DFT results

MgNb3Ir2NiIn2 (space group Amm2) was studied in PBEsol, where its lowest zone-center optical phonon frequency (negative if imaginary) equals 80.44 cm^-1. hexagonal Al3Nb2Pt (space group P63/mmc, #194) was studied in r2SCAN, where its density of states within about 0.4 eV of the Fermi energy equals 0.391 states/eV per atom. tetragonal FeNiPt2 (space group P4/mmm, #123) (-1.5% biaxial strain in the (001) plane) was studied in HSE06, where its computed bandgap equals 0.00 eV. cubic AlCuF4 (space group P-43m, #215) (at 4 GPa) was studied in PBEsol, where its lowest zone-center optical phonon frequency (negative if imaginary) equals 64.19 cm^-1 and its refractive index difference n_e − n_o equals 0.000. Within BLYP, trigonal FePdPtTe6 (space group P312, #149) is found to have a net magnetization of 0.07 μB per atom. monoclinic Ag4Al3GaTe8 (space group Cm, #8) (-3% uniaxial strain along [001]) was studied in TASK, where its computed minimum direct energy gap equals 0.412 eV. tetragonal PbPd2Sc2 (space group P4/mbm, #127) (+1.5% biaxial strain in the (110) plane) was studied in PET-OMAD-S (machine-learned potential), where its volume equals 19.3 Å3/atom. Cu2Sb-type manganese aluminum germanide (-2.25% biaxial strain in the (001) plane, other dimensions held) was studied in r2SCAN, where its net magnetization equals 0.70 μB per atom. Measurements on unstrained MnAlGe (Cu2Sb type, P4/nmm) find a saturation moment per atom of 0.567 μB (spontaneous moment). Within r2SCAN, MgLa2O4 (space group Cmce) is found to have a computed bandgap of 3.64 eV. Within SevenNet-l3i5 (machine-learned potential), ZrPd8 (space group I4/mmm) is found to have an isotropic shear modulus μ (Hill approximation) of 52.71 GPa, an isotropic Young's modulus in the Voigt–Reuss–Hill (VRH) scheme of 143.5 GPa, an elastic tensor component C11 of 258.3 GPa, an elastic tensor component C12 of 104.8 GPa, an elastic tensor component C13 of 153.0 GPa and an elastic tensor component C33 of 216.1 GPa. rhombohedral AuNi2Sn4 (space group R-3m, #166) (at 8 GPa) was studied in r2SCAN, where its volume equals 18.5 Å3/atom. InGa4P2As3 (space group Imm2) (-4.5% biaxial strain in the (001) plane) was studied in PET-OMAD-S (machine-learned potential), where its E_strain equals 31.29 meV per atom and its avg. in-plane stress (+ = tension) equals -5.194 GPa. trigonal AsGa4P2Sb (space group P3m1, #156) (+1.5% biaxial strain in the (0001) plane) was studied in GFN1-xTB (tight binding), where its E_strain equals 4.367 meV per atom and its avg. in-plane stress (+ = tension) equals 1.867 GPa. Within r2SCAN, tetragonal Al5CoNiRu3 (space group P4mm, #99) is found to have an a of 2.954 Å, a c-axis lattice parameter of 14.48 Å, a density ρ of 7.304 g/cm³, an avg. NN distance r_NN of 2.530 Å, a minimum first-shell distance around Ru of 2.521 Å and a maximum distance from Ru to its first-shell neighbors of 3.040 Å. orthorhombic Co5PtTiW (space group Pmm2, #25) was studied in PBEsol (remark: without LO-TO splitting), where its highest-frequency Γ mode without LO–TO splitting equals 278 cm^-1. Within r2SCAN, Ni3In (space group Pm-3m) (+1.5% shear strain between [001] and [110]) is found to have a net magnetization of 0.23 μB per atom. Within HSE06, hexagonal lanthanum oxide (+2.4% shear strain between [0001] and [1-100]) is found to have an avg. NN distance r_NN of 2.424 Å, a minimum first-shell distance around La of 2.355 Å and a maximum distance from La to its first-shell neighbors of 2.770 Å. E-phase NiSiTi (-2% uniaxial strain along [100]) was studied in PBEsol, where its volume equals 12.7 Å3/atom. As measured, unstrained NiSiTi (Pnma) has a volume of 13.19 Å³/atom (diffraction). monoclinic BaO8V3 (space group C2/m, #12) (+2% biaxial strain in the (001) plane) was studied in PBEsol, where its spin polarization near the Fermi level equals 75.52 %, its maximum spin magnetic moment on a single atom equals 0.802 Bohr magnetons, its E_strain equals 3.190 meV per atom and its avg. in-plane stress (+ = tension) equals 1.814 GPa. kesterite-type Cu2MgSe4Sn was studied in PET-OMAD-S (machine-learned potential), where its lowest zone-center optical phonon frequency (negative if imaginary) equals 56.61 cm^-1. Within PBEsol, tetragonal AsNpS (space group P4/nmm, #129) is found to have a density of states within about 0.2 eV of the Fermi energy of 1.766 states/eV per atom, a spin polarization near the Fermi level of 84.51 % and a maximum spin magnetic moment on a single atom of 3.534 Bohr magnetons. Within r2SCAN, orthorhombic La4N4NiPd (space group Cmmm, #65) is found to have an a of 5.293 Å, a cell length b of 12.49 Å, a c-axis lattice parameter of 5.286 Å, a density ρ of 7.382 g/cm³, an avg. NN distance r_NN of 2.155 Å and a minimum first-shell distance around Pd of 2.084 Å. Ni3Sn4 (space group C2/m) was studied in N12, where its density of states within about 0.2 eV of the Fermi energy equals 0.395 states/eV per atom. Within G0W0+BSE, gahnite (zinc aluminate) is found to have a refractive index n at 589 nm with electron-hole interaction of 1.781. When it is measured, the refractive index is 1.79 (gahnite (spinel), at 589 nm). monoclinic Ge4Ni3Pt3 (space group Cm, #8) was studied in PBEsol, where its volume equals 14.4 Å3/atom. hexagonal LaRhZn (space group P-62m, #189) was studied in optB86b-vdW (remark: doubtful: it includes the strain energy of another functional's geometry), where its ΔH_f equals -0.65 eV atom⁻¹. AgGaSe2O8 (space group C2/m) (+2.4% uniaxial strain along [001]) was studied in PBEsol, where its E_strain equals 0.451 meV per atom and its uniaxial stress (tension positive) equals 0.752 GPa. orthorhombic AuBiLaSb (space group Pmm2, #25) (-1% uniaxial strain along [001]) was studied in r2SCAN, where its maximum distance from Bi to its first-shell neighbors equals 3.491 Å and its mean strain normal to the load axis equals 0.380 %. Within M06-SX, trigonal Hg5MgTe6 (space group P3m1, #156) (+1% uniaxial strain along [11-20]) is found to have a computed bandgap of 0.38 eV. Within SevenNet-l3i5 (machine-learned potential), rhombohedral Ge2Si3Sn2 (space group R3m, #160) (-0.8% biaxial strain in the (0001) plane) is found to have a volume of 25.0 Å3/atom. Within PBEsol+DMFT, orthorhombic CoCuTi (space group Cmcm, #63) is found to have a largest persistent d-electron local moment in the paramagnet of 0.164 Bohr magnetons, a maximum equal-time d-shell moment of 1.623 Bohr magnetons and a mass enhancement m*/m of 1.307. Within EAM (force field), hexagonal Pd7Ti (space group P-6m2, #187) is found to have an isotropic shear modulus μ (Hill approximation) of 42.30 GPa, an isotropic Young's modulus in the Voigt–Reuss–Hill (VRH) scheme of 117.1 GPa, an elastic tensor component C11 of 230.7 GPa, an elastic tensor component C12 of 148.2 GPa, an elastic tensor component C13 of 119.7 GPa and an elastic tensor component C33 of 283.5 GPa.